DFT results

monoclinic In2GaAs2Sb (No. 6), Hf-on-In substitution (site 1 of 4), 25% Hf by HSE06 hybrid DFT => calculated maximum bandgap in the neighbourhood of the Fermi energy 0.517 eV, calculated electronic gap between occupied and empty levels 0.000 eV
AgNCO (R-3), Cd substituting for Ag, 8.33% Cd by HSE06 hybrid DFT => calculated maximum bandgap in the neighbourhood of the Fermi energy 1.855 eV, calculated electronic gap between occupied and empty levels 1.018 eV, net spin magnetization integrated over the cell 1 μ_B, largest on-site spin moment 0.205 μ_B
cubic Hg3Te2Cl2 (No. 199) by GW (G0W0@r²SCAN) => calculated maximum bandgap in the neighbourhood of the Fermi energy 3.131 eV, calculated electronic gap between occupied and empty levels 3.131 eV [experimental value: band gap = 2.63 eV (295 K, absorption edge)]
Ge3Si3N8 (R3), Ga substituting for Ge, 1 in 6 by HSE06 hybrid DFT => calculated maximum bandgap in the neighbourhood of the Fermi energy 4.069 eV, calculated electronic gap between occupied and empty levels 0.000 eV, net spin magnetization integrated over the cell 1 μ_B, largest on-site spin moment 0.223 μ_B
orthorhombic YSc2InN4 (No. 74), Hg-on-In substitution, 1 in 4 by r2SCAN meta-GGA => calculated maximum bandgap in the neighbourhood of the Fermi energy 0.837 eV, calculated electronic gap between occupied and empty levels 0.000 eV
trigonal Mg4SnSiO8 (No. 156), neutral Li interstitial, 42-atom cell by DFT (PBEsol) => calculated maximum bandgap in the neighbourhood of the Fermi energy 2.849 eV, calculated electronic gap between occupied and empty levels 0.000 eV
orthorhombic ordered Hf0.25Zr0.75O2 (No. 21), Nb-on-Zr substitution (site 1 of 2), 1 in 12 by AM05 (remark: doubtful: the moment doesn't fit the electron count, so bands are partly filled on this k-mesh) => calculated maximum bandgap in the neighbourhood of the Fermi energy 3.390 eV, calculated electronic gap between occupied and empty levels 0.000 eV
zinc-blende cadmium sulfide (No. 216) by B1WC => calculated maximum bandgap in the neighbourhood of the Fermi energy 1.981 eV, calculated electronic gap between occupied and empty levels 1.981 eV [experimental value: band gap = 2.4 eV (zincblende, 300 K, direct)]
rhombohedral Ga6AlP6As (No. 160) by B3PW91 => calculated maximum bandgap in the neighbourhood of the Fermi energy 2.446 eV, calculated electronic gap between occupied and empty levels 2.446 eV
Na2PbCdCl6 (R3), Ag substituting for Na (site 1 of 2), 1 in 8 by HISS => calculated maximum bandgap in the neighbourhood of the Fermi energy 4.966 eV, calculated electronic gap between occupied and empty levels 4.966 eV
trigonal MgCd3SeTe3 (No. 156), neutral F interstitial, 32-atom cell by optPBE-vdW => calculated maximum bandgap in the neighbourhood of the Fermi energy 0.650 eV, calculated electronic gap between occupied and empty levels 0.000 eV
rhombohedral HgRhF6 (No. 148), Sb-on-Hg substitution, 1 in 4 by r²SCAN+D3(BJ)-ATM => calculated maximum bandgap in the neighbourhood of the Fermi energy 1.509 eV, calculated electronic gap between occupied and empty levels 0.000 eV